Simulation summary

Within PET-OMAD-S (machine-learned potential), Si2GeO6 in C2, #5 (uniaxial [100] strain of -1.5%) is found to have an average volume per atom of 13.0 Å³/atom.
SrMn2Nb2O9 in Cmc2_1, #36 was studied in PBE+U, where its average volume per atom equals 13.4 Å³/atom.
Pb3Si5C4Ge4 in Pm, #6 was studied in PET-OMAD-S (machine-learned potential), where its average volume per atom equals 17.5 Å³/atom.
YSc2InN4 in P4mm was studied in DFT-r2SCAN, where its average volume per atom equals 12.7 Å³/atom.
Within SevenNet-0 (machine-learned potential), Mg3CdZn2O6 in Cm, #8 ((001) in-plane biaxial strain of -2%) is found to have an average volume per atom of 12.8 Å³/atom.
Within DFT-PBE, MnFe3 in Pm-3m, #221 ((001) in-plane biaxial strain of +0.5%) (remark: doubtful) is found to have an average volume per atom of 10.5 Å³/atom.
Ru4IrCu3Al6 in Amm2, #38 ((001) in-plane biaxial strain of +0.5%) was studied in DFT-r2SCAN, where its average volume per atom equals 13.2 Å³/atom.
Within DFT-PBEsol, TaTiSi2 in Cmmm, #65 is found to have an average volume per atom of 14.9 Å³/atom.
rhombohedral BiAlO3 in R3c, #161 was studied in DFT-PBEsol, where its average volume per atom equals 11.0 Å³/atom.
CsCl-type NiAl was studied in SCAN, where its average volume per atom equals 11.5 Å³/atom. Measurements on it find a volume of 11.96 Å³/atom (diffraction).
Within DFT-PBE, Sn2HfTiO6 in Pmm2, #25 is found to have an average volume per atom of 14.0 Å³/atom.
Ti2CrMoAl12 in P4/mmm (+1.5% uniaxial strain along [100]) was studied in MACE-MPA-0 (machine-learned potential), where its average volume per atom equals 15.1 Å³/atom.